crystal; symmetry; system; functional; remark; result; measured
Pb2ZrGeO6; Amm2; -3.6% biaxial strain in the (100) plane; revPBE; -; "energy relative to the unstrained cell 12.33 meV/atom; mean in-plane stress, positive in tension -4.150 GPa"; -
NiAs-type PdSb; -; initial symmetry P63/mmc; DFT (PBEsol); -; density of states within about 0.2 eV of the Fermi level 0.462 states/eV per atom; -
IrSi; Pm-3m; -; DFT (r2SCAN); doubtful: it includes the strain energy of another functional's geometry; energy relative to the Pnma structure 521.2 meV/atom; -
SnCdO2; P4mm; -; DFT (PBEsol); -; mean electron mass 0.36 electron masses; -
Hg3Cd2ZnS3Te3; Cm, #8; -0.5% (001) biaxial strain; PET-OMat-S (machine-learned potential); -; volume 30.2 Å³ per atom; -
B5P3Sb2; R3m, #160; -; DFT (r2SCAN); -; "density 4.574 g/cm³; mean distance to the nearest neighbour 2.007 Å; lattice constant a 3.418 Å; lattice constant c 42.05 Å; mean distance from the Sb site to its 4 nearest neighbours 2.196 Å"; -
Ta9Co2S6; P-62m; -1.5% biaxial strain in the (0001) plane; DFT (PBE); -; "lattice constant a 10.12 Å; lattice constant c 3.392 Å; density 10.69 g/cm³; mean distance to the nearest neighbour 2.456 Å; shortest distance from Ta to its first shell of neighbours 2.403 Å; longest distance from Ta to its first shell of neighbours 2.550 Å"; -
GeBi3SbTe7; P3m1, #156; -3% (0001) biaxial strain; rev-vdW-DF2; doubtful: the gap is so narrow that the bands may be inverted; mean electron mass 0.16 electron masses; -
BiSbSeTe2; Cm, #8; -; r²SCAN0; -; calculated band gap 1.17 eV; -
perovskite CdCsF3; -; -2% (001) biaxial strain; SevenNet-0 (machine-learned potential); -; "energy relative to the unstrained cell 5.079 meV/atom; mean in-plane stress, positive in tension -2.229 GPa"; -
Ti2WN3; P-3m1; -; DFT (PBEsol); -; energy of formation -1.35 eV per atom; -
NiSnO2Cl2; -; sheet, -0.75% uniaxial strain along a shortest lattice vector; revPBE; doubtful; work function 4.87 eV; -
Pt3NiGeSi3; Pm; -; PET-OMat-S (machine-learned potential); -; energy of formation -0.55 eV per atom; -
ordered Sn0.5Si0.5O2; P2, #3; -1% strain applied along the [010] axis; DFT (r2SCAN); -; "longest distance from Si to its first shell of neighbours 1.645 Å; mean transverse strain 0.198 %"; -
ordered Sc0.75Al0.25N; Pmmm, #47; +1.5% (100) biaxial strain; MACE-MPA-0 (machine-learned potential); -; volume 11.1 Å³ per atom; -
Ni4HoAs2; P4_2/mnm, #136; -; DFT (PBE); -; "lattice constant a 7.215 Å; lattice constant c 3.778 Å"; -
Cd2ZnCl6; -; sheet; WC; without LO-TO splitting; top optical phonon 261 cm⁻¹; -
NiTi; Pmma, #51; P = 9 GPa; WC; -; density of states within about 0.4 eV of the Fermi level 1.020 states/eV per atom; -
Al3BP4; R3m, #160; -; SCAN; -; hole mass (harmonic mean over directions) 0.362 m_e; -
NiCo6Fe2Si3; I4/mmm, #139; +1% strain applied along the [100] axis; DFT (PBEsol); -; net moment 0.99 μB per atom; -
TiScLa2O6; P4/mmm, #123; P = 4 GPa; DFT (PBE); -; volume 12.7 Å³ per atom; -
tetragonal SnK2Cl6; P4/mnc, #128; -; DFT-LDA; -; mean electron mass 0.54 electron masses; -
Ge5Si9; R3m, #160; -0.75% strain applied along the [0001] axis; DFT-LDA; -; mean electron mass 0.26 electron masses; -
cubic PbCsBr3; Pm-3m, #221; +1.5% shear deformation between [001] and [110]; LAK; -; mean electron mass 0.26 electron masses; -
ordered Ca0.5Sr0.5RuO3; Fm-3m, #225; -; LAK; -; volume 12.5 Å³ per atom; -
alpha-NaS; P-62m; at 2 GPa; DFT-LDA; "doubtful; without LO-TO splitting"; top optical phonon 480 cm⁻¹; NaS (P63/mmc) at ambient pressure: highest zone-centre phonon 450 cm⁻¹ (powder, Raman)
Pt9LaMg2; R-3m, #166; -; PET-OMat-S (machine-learned potential); without LO-TO splitting; top optical phonon 242 cm⁻¹; -
NiFeO2; P4/mmm, #123; -; DFT (PBE); -; net moment 1.50 μB per atom; -
ZrBa2GeO6; Amm2, #38; -; DFT (PBEsol); -; mean electron mass 0.35 electron masses; -
SnGeHfSiO8; Imm2, #44; -; DFT (PBEsol); -; lowest optical phonon at the zone centre (negative if imaginary) 50.61 cm⁻¹; -
ordered Sn0.2Si0.8C; P3m1, #156; -; DFT (PBE); -; volume 11.7 Å³ per atom; -
BiTeI; -; two-dimensional structure, biaxial in-plane strain ε = +0.75%; HSE06@PBE; doubtful; ionization potential 6.05 eV; -